How well do first-principles methods describe DyTiSi (P4/nmm)?

Lattice constant a. Calculations give 4.059 Å with PBE. Experiment gives 4.025 Å (powder X-ray diffraction).

Lattice constant c. Calculations give 7.584 Å with PBE. Measurements give 7.545 Å (powder X-ray diffraction).